When GaAl2N3 (space group P63mc, No. 186) (biaxially strained by -1% in the (0001) plane) is calculated with HSE03, the calculated direct band gap is 4.378 eV. Experimentally, GaAl2N3 (alloy, P63mc) has a band gap of 4.87 eV (film, optical transmittance and reflectance).
When Mg5S4Te (space group I-4m2) is calculated with DFT-LDA, the calculated direct band gap is 1.781 eV.
When GaAlN2 (space group R-3m, No. 166) is calculated with CAM-B3LYP, the calculated direct band gap is 7.342 eV.
We ran DD-r²SCANH on ScInSe3 (space group P21/m, No. 11) and found that its calculated direct band gap is 2.437 eV.
When GaAl3P3N (space group Amm2, No. 38) is calculated with N12-SX, the calculated direct band gap is 0.457 eV.
When Na3LiH4S4 (space group P1, No. 1) is calculated with r2SCAN meta-GGA, the calculated direct band gap is 3.804 eV.
When Ca3Zn3BiAs2H3 (space group R3, No. 146) (keeping the Ca3Zn3BiSb2H3 lattice) is calculated with WC, the calculated direct band gap is 0.624 eV.
We ran DFT (PBEsol) on LaYS3 (space group Cmcm) and found that its calculated direct band gap is 1.073 eV. When LaYS3 (P21/m) is measured, the band gap is 2.0 eV (at an unstated temperature).
We ran HISS+SOC on CsSnH (space group P21/m, No. 11) and found that its calculated direct band gap is 1.259 eV and its hole effective mass (harmonic mean over directions) is 1.172 m0.
We ran DFT (PBEsol) on Mg2AsP7 (space group P1, No. 1) (biaxially strained by -1% in the (001) plane) and found that its calculated direct band gap is 0.436 eV.
We ran DFT (PBEsol) on LaSF (space group R-3m, No. 166) and found that its calculated direct band gap is 3.016 eV. Experiment gives LaSF (P4/nmm) an optical gap of 2.8 eV (at an unstated temperature).
When kesterite Cu2ZnGeTe4 is calculated with HSE06 hybrid DFT, the calculated direct band gap is 0.740 eV.
We ran evGW0@r²SCAN on WMo3SSe7 (space group P3m1) (at 4.5 GPa) and found that its calculated direct band gap is 1.523 eV.
When C2INO (space group P-1) (at 4 GPa) is calculated with HSE06+D3, the calculated direct band gap is 2.305 eV.
When stannite Cu2HgGeTe4 (space group I-42m, No. 121) is calculated with HSE06 hybrid DFT, the calculated direct band gap is 0.369 eV.
We ran HSE06 hybrid DFT on Ba3Sc4O9 (space group R-3, No. 148) (+4.5% biaxial (11-20) strain at constant perpendicular cell length) and found that its calculated direct band gap is 4.874 eV.